DFT results

Co3Ag3Cu (Cm)
functional: EAM (force field)
V/N: 14.0 A^3/atom

Sr3Bi2S4Te2 (R-3m)
functional: optB88-vdW
V/N: 29.8 A^3/atom

Ti4CuTe8 (F-43m)
functional: HSE06
V/N: 26.9 A^3/atom

Ti2MnIr2PdIn2 (P-4m2)
functional: PET-OMat-S (machine-learned potential)
V/N: 15.8 A^3/atom

thortveitite (Sc2Si2O7), at 10 gigapascals
functional: PET-MAD-S 1.6 (machine-learned potential)
V/N: 10.9 A^3/atom
measured: Sc2Si2O7 (C2/m) at ambient pressure: volume 11.47 Å³/atom (diffraction)

YWF6 (Fm-3m)
functional: r2SCAN
V/N: 18.7 A^3/atom

Mn3Si (Fm-3m), -0.5% uniaxial deformation along [111]
functional: PBEsol
remark: doubtful
V/N: 10.7 A^3/atom
measured: unstrained Mn3Si (Fm-3m): volume 11.67 Å³/atom (diffraction)

CdSnO2 (Pmm2)
functional: rVV10
V/N: 18.0 A^3/atom